Simulation summary

formula, symmetry, case, theory, result, experiment
MgSn2ZnTe4, #25, -, AM05, calculated minimum direct band gap 0.339 eV, -
C6H15N3O7, #4, at a pressure of 1.5 GPa, HSE06+D3(BJ), calculated minimum direct band gap 5.840 eV, -
Sr2SnH8, #12, -, B3LYP, calculated minimum direct band gap 4.031 eV, -
CH4N2O, #14, -, SCAN0, calculated minimum direct band gap 7.250 eV, -
BeMg2SeTe2, #44, "biaxial ε∥ = +1.2%, (010) plane", HSEsol, calculated minimum direct band gap 2.510 eV; median of the optical transition energies 6.012 eV, -
PtHgF6, R-3, +1.6% uniaxial strain along [0001], DD-RSH-CAM, calculated minimum direct band gap 6.091 eV, -
delta-gallium(II) selenide, #186, -, evGW0@r²SCAN, calculated minimum direct band gap 2.298 eV, "GaSe (P63mc): band gap 2.3 eV (film, 3 layers, 77 K, scanning tunnelling spectroscopy)"
W4Se5S3, Cm, -1.5% uniaxial strain along [010], GFN1-xTB (tight binding), calculated minimum direct band gap 1.841 eV, -
ScInPbCl6, P312, -, DFT-PBEsol, calculated minimum direct band gap 2.852 eV, -
Nb2Rh2AlSb, I-42d, -, DFT-HSE06, calculated minimum direct band gap 0.762 eV; polycrystalline shear modulus in the Voigt-Reuss-Hill approximation 79.40 GPa; Hill-averaged Young's modulus 207.7 GPa; single-crystal elastic constant C11 274.9 GPa; single-crystal elastic constant C12 134.6 GPa; single-crystal elastic constant C13 132.6 GPa, -
Ga4AlBN6, #156, -, r²SCAN0, calculated minimum direct band gap 4.760 eV, -
Sr2Ga2Se5, #46, -, DFT-HSE06, calculated minimum direct band gap 0.885 eV, -
CdBr2, I-42d, -, PBEsol+D3, calculated minimum direct band gap 2.531 eV, CdBr2 (R-3m): band gap 4.47 eV
Cr2S3Se, #156, -, HSE12, calculated minimum direct band gap 0.900 eV, -
HfSnO4, #31, -, DFT-PBEsol, calculated minimum direct band gap 2.296 eV, -
Na4CdAs2, R-3m, -1.2% biaxial strain in the (0001) plane, GW (G₀W₀@r²SCAN), calculated minimum direct band gap 1.576 eV, -